Simulation summary

compound & symmetry & theory & remark & result & experiment \\
\hline
BaO2Se2SrZn2 & P3m1, trigonal & HSE06 hybrid DFT & - & electronic contribution to the dielectric constant 4.65; real part of the refractive index 2.16; birefringence Δn 0.218; reflectance in the transparent region below the gap 0.134; optical polarizability 22.9 Å³ per formula unit & - \\
AlMgO4Sc & R3m, rhombohedral & r2SCAN meta-GGA & - & electronic contribution to the dielectric constant 3.41; ionic part of the relative permittivity 8.57; real part of the refractive index 1.85; birefringence Δn 0.104; reflectance in the transparent region below the gap 0.089; optical polarizability 8.01 Å³ per formula unit & AlMgO4Sc (YbFe2O4 type, R-3m): refractive index 1.8409 (single crystal, at 589 nm, in the basal plane, variable angle spectroscopic ellipsometry) \\
CaO5Ti2 & Pbam, orthorhombic & r2SCAN meta-GGA & - & electronic contribution to the dielectric constant 4.86; ionic part of the relative permittivity 23.6; real part of the refractive index 2.21; birefringence Δn 0.268; reflectance in the transparent region below the gap 0.141; optical polarizability 12.7 Å³ per formula unit & - \\
As2O4Pb & P21/c, monoclinic & HSE06 hybrid DFT & - & electronic contribution to the dielectric constant 3.86; real part of the refractive index 1.97; birefringence Δn 0.083; reflectance in the transparent region below the gap 0.106; optical polarizability 14.2 Å³ per formula unit & - \\
BiFMgO2 & P4mm, tetragonal & HSE06 hybrid DFT & - & electronic contribution to the dielectric constant 3.64; real part of the refractive index 1.91; birefringence Δn 0.270; reflectance in the transparent region below the gap 0.098; optical polarizability 7.95 Å³ per formula unit & - \\
Na2S5Si2 & Cmcm, orthorhombic & r2SCAN meta-GGA & - & electronic contribution to the dielectric constant 3.75; ionic part of the relative permittivity 5.36; real part of the refractive index 1.94; birefringence Δn 0.010; reflectance in the transparent region below the gap 0.102; optical polarizability 24.1 Å³ per formula unit & - \\
Sr3GeO & Pnma & r²SCAN and r²SCAN+rVV10 & - & electronic contribution to the dielectric constant 11.4; ionic part of the relative permittivity 14.7; real part of the refractive index 3.38; birefringence Δn 0.028; reflectance in the transparent region below the gap 0.296; optical polarizability 23.6 Å³ per formula unit & - \\
O3Rb2Ti & Cmce, orthorhombic & HSE06 hybrid DFT & - & electronic contribution to the dielectric constant 2.75; real part of the refractive index 1.66; birefringence Δn 0.021; reflectance in the transparent region below the gap 0.061; optical polarizability 10.5 Å³ per formula unit & - \\
Ag2MgSiSe4 & I-42m & HSE06 hybrid DFT & - & electronic contribution to the dielectric constant 5.86; real part of the refractive index 2.42; birefringence Δn 0.118; reflectance in the transparent region below the gap 0.172; optical polarizability 29.3 Å³ per formula unit & - \\
BaCuFO4P & P212121, orthorhombic & HSE06 hybrid DFT & - & electronic contribution to the dielectric constant 2.97; real part of the refractive index 1.72; birefringence Δn 0.055; reflectance in the transparent region below the gap 0.071; optical polarizability 9.86 Å³ per formula unit & - \\
As2Ru3Ti2 & R3m, rhombohedral & HSE06 hybrid DFT & - & electronic contribution to the dielectric constant 22.1; real part of the refractive index 4.70; birefringence Δn 0.066; reflectance in the transparent region below the gap 0.422; optical polarizability 22.0 Å³ per formula unit & - \\
antifluorite K2Se & - & r²SCAN and r²SCAN+rVV10 & - & electronic contribution to the dielectric constant 3.08; ionic part of the relative permittivity 2.40; real part of the refractive index 1.75; birefringence Δn 0.000; reflectance in the transparent region below the gap 0.075; optical polarizability 10.8 Å³ per formula unit & - \\
K2NiP2 & Cmcm, orthorhombic & r2SCAN meta-GGA & - & electronic contribution to the dielectric constant 7.27; ionic part of the relative permittivity 4.14; real part of the refractive index 2.70; birefringence Δn 0.912; reflectance in the transparent region below the gap 0.211; optical polarizability 19.7 Å³ per formula unit & - \\
CsHO5Si2 & Pnma, orthorhombic & HSE06 hybrid DFT & - & electronic contribution to the dielectric constant 2.30; real part of the refractive index 1.52; birefringence Δn 0.033; reflectance in the transparent region below the gap 0.042; optical polarizability 10.2 Å³ per formula unit & - \\
BaS4SnSr2 & Imma, orthorhombic & HSE06 hybrid DFT & - & electronic contribution to the dielectric constant 5.55; real part of the refractive index 2.36; birefringence Δn 0.078; reflectance in the transparent region below the gap 0.163; optical polarizability 32.3 Å³ per formula unit & - \\
O5STi & Pnma, orthorhombic & HSE06 hybrid DFT & - & electronic contribution to the dielectric constant 3.33; real part of the refractive index 1.83; birefringence Δn 0.158; reflectance in the transparent region below the gap 0.085; optical polarizability 10.0 Å³ per formula unit & - \\
Ba3O7Ti2 & I4/mmm, tetragonal & r2SCAN meta-GGA & has imaginary modes & electronic contribution to the dielectric constant 5.15; real part of the refractive index 2.27; birefringence Δn 0.057; reflectance in the transparent region below the gap 0.151; optical polarizability 23.7 Å³ per formula unit; wavenumber of the highest-lying longitudinal polar phonon 643 cm^-1 & - \\
Ba3FGaO4 & I4/mcm, tetragonal & r2SCAN meta-GGA & - & electronic contribution to the dielectric constant 3.63; ionic part of the relative permittivity 19.4; real part of the refractive index 1.90; birefringence Δn 0.007; reflectance in the transparent region below the gap 0.097; optical polarizability 17.1 Å³ per formula unit & - \\
AsAu2Ba4P & P2/m, monoclinic & HSE06 hybrid DFT & - & electronic contribution to the dielectric constant 8.90; real part of the refractive index 2.98; birefringence Δn 0.146; reflectance in the transparent region below the gap 0.248; optical polarizability 50.4 Å³ per formula unit & - \\
C2EuN2S2 & C2/c, monoclinic & r²SCAN and HSE06 & - & electronic contribution to the dielectric constant 3.64; ionic part of the relative permittivity 2.86; real part of the refractive index 1.91; birefringence Δn 0.351; reflectance in the transparent region below the gap 0.098; optical polarizability 14.4 Å³ per formula unit & - \\
Al2O3 & Pna21 & r2SCAN meta-GGA & - & electronic contribution to the dielectric constant 3.03; ionic part of the relative permittivity 8.32; real part of the refractive index 1.74; birefringence Δn 0.010; reflectance in the transparent region below the gap 0.073; optical polarizability 4.32 Å³ per formula unit & Al2O3 (R-3c): electronic permittivity 3.1 (single crystal, 300 K); Al2O3 (corundum, R-3c): size of the birefringence 0.008 (single crystal, visible); Al2O3 (sapphire, R-3c): refractive index 1.76 (birefringent) \\
NaGeSbO5 & C2/c & r2SCAN meta-GGA & - & electronic contribution to the dielectric constant 3.29; ionic part of the relative permittivity 6.07; real part of the refractive index 1.81; birefringence Δn 0.057; reflectance in the transparent region below the gap 0.084; optical polarizability 10.2 Å³ per formula unit & - \\
LaN2OTa & P21/c, monoclinic & r2SCAN meta-GGA & - & electronic contribution to the dielectric constant 8.84; ionic part of the relative permittivity 248; real part of the refractive index 2.97; birefringence Δn 0.398; reflectance in the transparent region below the gap 0.247; optical polarizability 11.4 Å³ per formula unit & - \\
GeOSe & P21/c, monoclinic & r²SCAN and r²SCAN+rVV10 & - & electronic contribution to the dielectric constant 4.65; ionic part of the relative permittivity 2.77; real part of the refractive index 2.16; birefringence Δn 0.619; reflectance in the transparent region below the gap 0.134; optical polarizability 8.54 Å³ per formula unit & - \\